formula & space group & system & functional & remark & result & lab value \\
\hline
Ir$_2$Tl$_5$ & C2/c, monoclinic & - & r2SCAN meta-GGA & - & density 14.06 g/cm3; average nearest-neighbor distance 2.748 Å; lattice parameter a 14.82 Å; b lattice parameter 6.338 Å; lattice parameter c 7.202 Å; angle between the a and c axes of the conventional cell 100.8 deg & - \\
ordered ZnSe$_{0.2}$Te$_{0.8}$ & I$\bar{4}$m2, tetragonal & - & DFT (PBEsol) & - & formation energy per atom -0.44 eV/atom & - \\
CoRu$_2$Sn & F$\bar{4}$3m, cubic & in the Fe$_2$CoSn lattice & MS1 & - & net magnetic moment μ 0.72 μB/atom & - \\
Zr2Pt6B & Fm-3m & - & DFT-LDA & - & density of states N(E) averaged over approximately E$_F$ ± 0.2 eV 1.105 states/eV per atom & - \\
Al$_4$Ti & I4/m, tetragonal & - & PET-MAD-S 1.6 (machine-learned potential) & - & formation energy per atom -0.24 eV/atom & - \\
BaCoFeP$_2$ & I$\bar{4}$m2, tetragonal & - & DFT (PBEsol) & - & volume 17.1 Å3/atom & - \\
SnPbSi6C4Ge4 & Amm2 & - & HSE06 hybrid DFT & - & density of states N(E) averaged over approximately E$_F$ ± 0.4 eV 0.215 states/eV per atom & - \\
lead cyanamide & P6$_3$/mmc, hexagonal & - & r2SCAN meta-GGA & - & volume 17.4 Å3/atom & PbCN2 (Pna21): volume = 15.75 Å³/atom (diffraction) \\
ordered Hf$_{0.5}$Zr$_{0.5}$Ga & P2$_1$/c, monoclinic & - & DFT (PBEsol) & - & volume 18.4 Å3/atom & - \\
IrPtRh4Ni2Al8 & Imm2 & -1.5% uniaxial strain along [001] & r2SCAN meta-GGA & - & lattice parameter a 5.876 Å; b lattice parameter 8.472 Å; lattice parameter c 8.374 Å; density 9.019 g/cm3; average nearest-neighbor distance 2.541 Å; shortest center-to-vertex distance in the Ir coordination polyhedron 2.523 Å & - \\
Pb2Hg2SSe3 & R3m & - & DFT (PBEsol) & doubtful: the gap is so narrow that the bands may be crossed or inverted & calculated electronic band gap 0.13 eV & - \\
FeCoNi3 & R3m & at 4 GPa & PET-OMat-S (machine-learned potential) & - & volume 10.4 Å3/atom & - \\
Mg$_7$PbS$_6$Se$_2$ & P3m1, trigonal & - & HLE16 & - & electron effective mass 1.62 m_e & - \\
C$_6$H$_6$ClNO & P2$_1$, monoclinic & - & rVV10 & - & calculated electronic band gap 3.49 eV & - \\
Pt$_5$Zn$_3$ & Pbam, orthorhombic & in the Pt$_5$Al$_3$ lattice & r2SCAN meta-GGA & - & Θ$_D$ (elastic) 279.1 K & - \\
Co2GaGe & Fm-3m & on the lattice of Co2AlGe & WC & - & calculated electronic band gap 0.00 eV & - \\
Co$_2$NiPt & Amm2, orthorhombic & biaxially strained by -4.5% in the (100) plane & SevenNet-l3i5 (machine-learned potential) & - & E(ε) − E(0) 76.33 meV atom⁻¹; average in-plane stress (σ$_{xx}$ + σ$_{yy}$)/2 (tensile > 0) -25.55 GPa & - \\
Ti4PdCu & P4/mmm & - & EAM (force field) & doubtful: it relaxed to a cell whose proportions differ from the given one's by over 8% & bulk modulus B 121 GPa & - \\
V2RhPd & P4/mmm & - & SCAN+rVV10 & doubtful: it includes the strain energy of another functional's geometry & formation energy per atom -0.37 eV/atom & - \\
W2C & P-31m & +1% biaxial strain in the (11-20) plane & DFT-LDA & - & density of states N(E) averaged over approximately E$_F$ ± 0.2 eV 0.595 states/eV per atom & - \\
SrMnO3 & R-3c & spins ferromagnetic & DFT (PBEsol) & - & density of states N(E) averaged over approximately E$_F$ ± 0.2 eV 0.197 states/eV per atom; spin polarisation near the Fermi level 99.64 %; maximum spin magnetic moment on a single atom 2.458 Bohr magnetons & SrMnO3 (Pm-3m): ordered moment = 2.6 μB (for Mn, 77 K, neutron diffraction) \\
CaMn$_2$Sb$_2$ & P$\bar{3}$m1, trigonal & +3% biaxial strain in (0001), no Poisson relaxation & DFT-LDA & not the ground state & density of states N(E) averaged over approximately E$_F$ ± 0.2 eV 1.280 states/eV per atom; spin polarisation near the Fermi level -53.51 %; maximum spin magnetic moment on a single atom 4.025 Bohr magnetons & unstrained CaMn2Sb2 (trigonal CaAl2Si2-type, P-3m1): ordered moment = 2.8 μB (for Mn, neutron diffraction) \\
ClH$_4$InNa$_2$O$_4$ & P4/nmm, tetragonal & - & evGW0@PBEsol & - & calculated E$_g$^dir 6.627 eV & - \\
Hf$_2$Ni$_4$P$_4$Zr & I$\bar{4}$2m, tetragonal & - & HSE06 hybrid DFT & doubtful: it includes the strain energy of another functional's geometry & formation energy per atom -0.98 eV/atom & - \\
AsGeNi$_5$ & P4/mmm, tetragonal & - & DFT (PBEsol) & without LO-TO splitting & top zone-centre optical mode 309 1/cm & - \\
Al$_4$Fe$_5$Mn & P4/mmm, tetragonal & - & DFT (PBEsol) & doubtful & density of states N(E) averaged over approximately E$_F$ ± 0.2 eV 1.132 states/eV per atom; spin polarisation near the Fermi level 35.39 %; maximum spin magnetic moment on a single atom 1.860 Bohr magnetons; magnetocrystalline anisotropy energy E$_{MCA}$ (positive favors an easy axis) -0.018 meV atom⁻¹; K$_{MCA}$ (> 0 for an easy axis) -0.262 MJ/m³; orbital moment m$_{orb}$ of the most strongly magnetic element 0.013 Bohr magnetons & - \\
Cu$_5$Pt & P2/m, monoclinic & - & vdW-DF2 & - & formation energy per atom -0.08 eV/atom & - \\
Gd2Rh3Al & R-3m & - & MACE-MPA-0 (machine-learned potential) & without LO-TO splitting & top zone-centre optical mode 303 1/cm & - \\
V7Pt & I4/mmm & - & MACE-MPA-0 (machine-learned potential) & - & formation energy per atom -0.21 eV/atom & - \\
Na5AgAs2 & R-3m & - & DFT (PBEsol) & - & formation energy per atom -0.35 eV/atom & - \\
Ag$_2$PdSn$_4$ & R$\bar{3}$m, rhombohedral & - & r2SCAN meta-GGA & - & volume 23.3 Å3/atom & - \\
sodium perrhenate & I4$_1$/amd, tetragonal & - & DFT (PBEsol) & - & electron effective mass 3.13 m_e & - \\